DFT results

According to DFT (r2SCAN), Pr2O2S in P-3m1, no. 164 has a shear modulus of 58 GPa and a Young's modulus of 147 GPa.
According to BSE on r2SCAN, ordered Ba0.2Sr0.8O in R-3m, no. 166 has a linear dichroism of the O K edge of 0.55 Mb and a depth of the O K edge's first peak under the conduction band by the Bethe-Salpeter equation of -1.8 eV.
According to r2SCAN+rVV10, rock-salt LaAs in Fm-3m, no. 225 has a bulk modulus of 72 GPa. As measured, it has a bulk modulus of 92 GPa.
At the DFT-PBEsol level, the (100) Al2Th2C3 surface in Pnnm, no. 58 shows a surface energy of 1.62 J/m².
According to r2SCANh, PaLaS4 in R-3m, no. 166 has a formation energy of -2.20 eV per atom.
According to DFT (r2SCAN), chalcopyrite-type LiPN2 has a formation energy of -0.94 eV per atom.
At the Boltzmann equation in r2SCAN+U, with Sn's mass set to 40 level, Sn2TiO4 in P42/mbc, no. 135 (temperature: 300, mass of: Sn, mass: 40.0) shows a share of the lattice thermal conductivity that is tunnelling between modes at 300 K by the Boltzmann equation in r2SCAN+U, with one element's mass changed of 11.22 %, a share of the heat-carrying phonons' scattering that is by four-phonon collisions at 300 K by the Boltzmann equation in r2SCAN+U, with one element's mass changed of 10.2 %, a free path beyond which half of the heat is carried at 300 K by the Boltzmann equation in r2SCAN+U, with one element's mass changed of 47.4 nm, a lattice thermal conductivity along a at 300 K by the Boltzmann equation in r2SCAN+U, with one element's mass changed of 3.95 W/(m K), a lattice thermal conductivity along b at 300 K by the Boltzmann equation in r2SCAN+U, with one element's mass changed of 3.95 W/(m K) and a lattice thermal conductivity along c at 300 K by the Boltzmann equation in r2SCAN+U, with one element's mass changed of 8.30 W/(m K).
According to r2SCAN, intrinsic part, bands filled at 300 K, Nb15K4O24 in C2/m, no. 12 has a spin Hall conductivity in r2SCAN with the spin along its own flow of 121 ħ/e S/cm and a spin Hall conductivity in r2SCAN of -73 ħ/e S/cm.
According to DFT (r2SCAN), Zn2GeSe4 in I-4 has a formation energy of -0.61 eV per atom.
According to r2SCANh, MoZrO5 in C2/c, no. 15 has an electronic permittivity of 3.57, a lowest optical vibration at Γ of 48 cm⁻¹ and a highest vibration at Γ, with the longitudinal shift of 995 cm⁻¹.
At the DFT (r2SCAN) level, Pd5B in C2/m, no. 12 shows a density of 10.83 g/cm³, an energy above competing phases of 8 meV/atom, a cohesive energy of 4.66 eV/atom and a states at Fermi level of 0.31 per eV per atom.
At the DFT (r2SCAN) level, AlLi3H6 in R-3, no. 148 shows a volume of 8.7 Å³ per atom. Experiment gives it a volume of 8.94 Å³/atom (diffraction).
According to r2SCAN+U, kanonaite (AlMnSiO5) has a volume of 11.5 Å³ per atom.
According to DFT (r2SCAN), ordered Ge0.125Si0.875O2 in Immm, no. 71 has a volume of 8.0 Å³ per atom.
According to DFT (r2SCAN), Sc6AsS3 in P21/m, no. 11 has a magnetic moment of 0.00 μB per atom.
According to r2SCAN+rVV10, with independent particles, spinel Co3Se4 in Fd-3m (gap: own, wavelength: 365, period: 100, width: 30, height: 150) has a film's refractive index n at 365 nm of 2.68 and a film's extinction coefficient k at 365 nm of 2.04.
At the Boltzmann equation in r2SCAN level, ScCrB2O6 in R-3, no. 148 shows a share of the lattice thermal conductivity that is tunnelling between modes at 300 K by the Boltzmann equation in r2SCAN of 1.28 % and a mean width of the phonons, as a share of their frequency, at 300 K by the Boltzmann equation in r2SCAN of 0.70 %.
At the DFT (r2SCAN) level, antifluorite Rb2O in Fm-3m, no. 225 shows a magnetic moment of 0.00 μB per atom.
According to DFT (r2SCAN), GdPd2Al3 in P6/mmm has a shear modulus of 68 GPa and a Young's modulus of 172 GPa.
According to linear response in PBEsol, B27 TiSi has an electron-phonon coupling λ of 0.11.
According to r2SCAN, from the optical spectrum, SrYPd in P21/c has a plasma energy of the free electrons of 2.07 eV.
At the DFT (r2SCAN) level, the (112) CdPd3Zr2 surface in P4mm, no. 99 shows a surface energy of 1.67 J/m².
At the DFT (r2SCAN) level, Zn2La4O in Fd-3m, no. 227 shows a density of 6.60 g/cm³, an energy above competing phases of 33 meV/atom, a cohesive energy of 4.12 eV/atom and a states at Fermi level of 0.46 per eV per atom.
At the DFT (r2SCAN) level, Ag4Pd3 in Immm, no. 71 shows a volume of 16.2 Å³ per atom.
According to DFT (r2SCAN), the (100) Sr3GeO5 surface in I4cm, no. 108 has a surface energy of 0.98 J/m².
At the DFT (r2SCAN) level, Ir2Co5 in C2/m, no. 12 shows a largest atomic moment of 2.09 μB, a magnetisation of 1.59 T, a size of the spin polarisation at Fermi level of 65 % and a lead of parallel spins over the best other order of 102 meV per magnetic atom.
At the Boltzmann equation in r2SCAN level, SrCaYRuO6 in Pc shows a share of the lattice thermal conductivity that is tunnelling between modes at 300 K by the Boltzmann equation in r2SCAN of 17.64 % and a mean width of the phonons, as a share of their frequency, in r2SCAN at 300 K of 2.8 %.
According to DFT (r2SCAN), Ca3Cu2O5 in Immm has a density of 4.49 g/cm³, an energy above competing phases of 4 meV/atom and a cohesive energy of 5.08 eV/atom.
At the r2SCAN+rVV10 level, chalcopyrite SnZnAs2 shows a lattice thermal conductivity along a at 300 K by the Boltzmann equation in r2SCAN of 17.66 W/(m K), a lattice thermal conductivity along b at 300 K by the Boltzmann equation in r2SCAN of 17.66 W/(m K), a lattice thermal conductivity along c at 300 K by the Boltzmann equation in r2SCAN of 18.68 W/(m K), a free path beyond which half of the heat is carried at 300 K by the Boltzmann equation in r2SCAN of 248.3 nm, a mean lattice thermal conductivity with one isotope of each element at 300 K by the Boltzmann equation in r2SCAN of 18.49 W/(m K) and a share of the heat-carrying phonons' scattering that is by four-phonon collisions at 300 K by the Boltzmann equation in r2SCAN of 11.7 %. As measured, it has a thermal conductivity of 15 W/(m K) (chalcopyrite, 300 K).
According to r2SCAN with independent particles and HSE06's gap, at long wavelengths, Mg2PN3 in Cmc21 has a long-wave birefringence by independent particles of 0.014 and a long-wave refractive index by independent particles of 1.96.
According to DFT (r2SCAN), InPd2Ba in Pmmn, no. 59 has a magnetic moment of 0.00 μB per atom.
According to DFT (r2SCAN), Ra2Ge in Fm-3m, no. 225 has a magnetic moment of 0.00 μB per atom.